Simulation summary

Mg2O6SiSn in Cm / AM05 (remark: doubtful) / hole eff. mass (directional harmonic avg.) 4.103 m_e
CdZn2 in P6/mmm / revPBE / near-Fermi-level density of states (DOS, window half-width ≈ 0.2 eV) 0.287 states/eV per atom / GH 12.31 GPa / VRH Young's modulus 34.61 GPa / second-order elastic constant C11 117.8 GPa / second-order elastic constant C12 48.02 GPa / second-order elastic constant C13 45.51 GPa
SSe7W4 in Pm / HSE06@PBE / calculated minimum vertical band gap 1.521 eV
Ca3NCl3 in Pm-3m, at 1 GPa / DFT (PBEsol) / a-axis lattice constant 5.290 Å / mass density 2.698 g/cm^3 / mean NN distance 2.645 Å / shortest Ca–neighbor distance in the first coordination shell 2.645 Å / longest center-to-vertex distance in the Ca coordination polyhedron 2.645 Å / volume change -1.728 %
HfPtS4 in P2/m, +1.6% (001) biaxial strain / PBE+D3(BJ) / V/N 20 Å3/atom
As2Zr in Pnma, +4.5% (100) biaxial strain / DFT (PBE) / a-axis lattice constant 6.644 Å / b lattice parameter 3.886 Å / lattice constant c 9.537 Å / mass density 6.504 g/cm^3 / mean NN distance 2.792 Å / shortest As–neighbor distance in the first coordination shell 2.657 Å [measured: As2Zr (orthorhombic Pnma): a = 6.802, b = 3.689, c = 9.031 Å (Pnma setting, powder X-ray diffraction, on the paper's own axes)]
Co4RuSi10 in Immm, -1.5% (001) biaxial strain / DFT-LDA / near-Fermi-level density of states (DOS, window half-width ≈ 0.4 eV) 0.419 states/eV per atom
S4TiZr in P-4m2, at 6 GPa / GFN1-xTB (tight binding) / V/N 17 Å3/atom
monoclinic BaBiO3 in C2/m / DFT (PBE) / calculated E_gap 0.0 eV
CoLaP3 in C2/m / DFT (PBEsol) / a-axis lattice constant 9.787 Å / b lattice parameter 4.264 Å / lattice constant c 9.845 Å / mass density 4.749 g/cm^3 / mean NN distance 2.274 Å / conventional-cell β 98.12 degrees
PtNi3GeSi3 in Pm, -1.5% uniaxial strain along [100] / DFT-LDA (remark: doubtful) / E_strain 1.993 meV per atom
LN-type O3SnZn / r2SCANh / calculated E_gap 2.6 eV [measured: band gap = 3.4 eV]